{"formula": "tetragonal BaLuTe2Cl", "sg": "P4/mmm", "xc": "PBEsol", "c13 [GPa]": 12.79, "c33 [GPa]": 109.4, "c44 [GPa]": 13.94, "ν (Hill average)": 0.275, "polycrystalline longitudinal elastic wave velocity vl [km/s]": 3.535, "aggregate shear-wave velocity VS [km/s]": 1.970}
{"formula": "tetragonal AgAlGeO4", "sg": "I-4", "case": "+1.2% biaxial strain parallel to (001)", "xc": "r2SCAN", "mean atomic volume [Å^3/atom]": 14.4}
{"formula": "tetragonal Fe3Ni", "sg": "P4/mmm", "xc": "EAM (force field)", "bulk modulus B [GPa]": 159}
{"formula": "triclinic C14H30Cl2N4O8", "sg": "P1", "case": "P = 3 GPa", "xc": "PET-MAD-S 1.6+D3(BJ) (machine-learned potential)", "mean atomic volume [Å^3/atom]": 7.3, "experimental value": "C14H30Cl2N4O8 (P1) at ambient pressure: volume = 8.63 Å³/atom (293 K, diffraction)"}
{"formula": "monoclinic Sr4Ni3PdIn4", "sg": "Pm", "case": "-2% biaxial strain parallel to (010)", "xc": "SevenNet-l3i5 (machine-learned potential)", "mean atomic volume [Å^3/atom]": 24.0}
{"formula": "trigonal Na2SrSe2", "sg": "P-3m1", "xc": "PBEsol+D3(BJ)", "average electron effective mass [m0]": 0.22}
{"formula": "Sc5AsTe4", "sg": "Immm", "xc": "r2SCAN", "lattice constant a [Å]": 4.071, "b-axis lattice constant [Å]": 5.787, "lattice parameter c [Å]": 20.80, "calculated density [g/cm³]": 5.489, "average nearest-neighbor distance [Å]": 2.840}
{"formula": "tetragonal Pt4NiCd", "sg": "P4/mmm", "xc": "r2SCAN", "density of states within about 0.2 eV of the Fermi energy [states/eV per atom]": 0.565, "largest atomic spin magnetic moment [μ_B]": 1.079, "orbital part of the moment on the most strongly magnetic element [μ_B]": 0.022}
{"formula": "tetragonal ZrSnSi2O8", "sg": "I-4", "case": "-3% biaxial strain parallel to (001)", "xc": "mBJ", "remark": "doubtful", "directional harmonic mean hole mass ⟨1/mh*⟩⁻¹ [m0]": 2.124}
{"formula": "Mn6ZnSnN2", "sg": "P4/mmm", "case": "+2% uniaxial strain along [100]", "xc": "PBEsol", "density of states within about 0.2 eV of the Fermi energy [states/eV per atom]": 0.777, "spin polarization near the Fermi level [%]": -27.32, "largest atomic spin magnetic moment [μ_B]": 1.096, "energy difference ΔE with respect to the unstrained lattice [meV atom⁻¹]": 5.184, "σ (uniaxial, tension positive) [GPa]": 7.433}
{"formula": "trigonal Ge3SeTe2", "sg": "P3m1", "xc": "evGW0@r2SCAN", "theoretical Eg (direct) [eV]": 0.784}
{"formula": "hexagonal Au2Ge3", "sg": "P6_3/mmc", "xc": "HSE06", "mean atomic volume [Å^3/atom]": 20.0}